{"formula": "Y7Cu3Te12", "sg": "P1", "xc": "r²SCAN+rVV10", "theoretical E_gap [eV]": 0.66}
{"formula": "tetragonal TaZr₄C₅", "sg": "I4/mmm", "xc": "DFT-r2SCAN", "shear modulus of elasticity [GPa]": 190, "Young modulus [GPa]": 455}
{"formula": "Cu2MoO4", "sg": "Fddd", "case": "Ge on Mo's site", "xc": "the study of a defect (r²SCAN, against HSE06's band edges, with one trapped carrier's self-interaction removed)", "defect formation energy at mid-gap under the most favorable growth conditions [eV]": 1.45}
{"formula": "cubic Mo₇W₂₄Si (111)", "sg": "Fm3̄m", "xc": "DFT-r2SCAN", "surface energy per unit area [J/m^2]": 3.43}
{"formula": "LaSm3", "sg": "P63/mmc", "xc": "DFT-r2SCAN", "K0 [GPa]": 31}
{"formula": "Sn7Ge16RuO48", "sg": "P1", "xc": "DFT-r2SCAN", "remark": "the magnetic order is undecided", "net magnetization [Bohr magnetons per atom]": 0.03}
{"formula": "rhombohedral SnAgTe₂ (112̄6)", "sg": "R3̄m", "xc": "r²SCAN+rVV10", "surface energy per unit area [J/m^2]": 0.53}
{"formula": "hexagonal Be₂ZnBaO₄ (202̄3)", "sg": "P6̄2c", "xc": "DFT-r2SCAN", "surface energy per unit area [J/m^2]": 1.02}
{"formula": "tetragonal HfMgN₂", "sg": "I4₁/amd", "xc": "derived from a search for surface states (r²SCAN)", "remark": "may differ on a face or cut of like energy", "bulk bandgap retention at the surface with a semilocal functional [%]": 82}
{"formula": "monoclinic AlSr₂O₃Br", "sg": "P2₁/c", "xc": "an estimate of Ce³⁺'s light (r²SCAN+U ΔSCF and a learned potential's force constants)", "predicted Stokes shift ΔS of the Ce³⁺ activator [eV]": 0.31, "estimated spectral width of each of the two luminescence bands of trivalent cerium at 300 K [meV]": 222}
{"formula": "monoclinic Zn₂Na₂S₃ (100)", "sg": "P2₁/c", "xc": "r²SCAN+rVV10", "surface energy per unit area [J/m^2]": 0.45}
{"formula": "triclinic Sn₄Zn₄O₁₁", "sg": "P1", "case": "neutral V_O defect", "xc": "DFT-r2SCAN", "change in net magnetic moment per vacancy [μ_B]": 0.00}
{"formula": "monoclinic CrCuAs₂S₆", "sg": "C2", "xc": "r²SCAN+rVV10", "heat of formation [eV/atom]": -0.28}
{"formula": "tetragonal ZnCd₂Hg₂Se₅ (100)", "sg": "I4̄m2", "xc": "r²SCAN+rVV10", "surface energy per unit area [J/m^2]": 0.41}
{"formula": "tetragonal Sc₈Ag₇Ba₁₆LiO₃₂ (110)", "sg": "I4/mmm", "xc": "DFT-r2SCAN", "surface energy per unit area [J/m^2]": 0.89}
{"formula": "tetragonal ordered Mg₀.₅Cd₀.₅Se", "sg": "P4̄m2", "case": "Sb_Se defect", "xc": "the study of a defect (r²SCAN+rVV10, along one configuration coordinate)", "full width at half-maximum (FWHM) of the defect-related PL band at 300 K [eV]": 0.34, "Huang-Rhys factor of the defect": 15.1}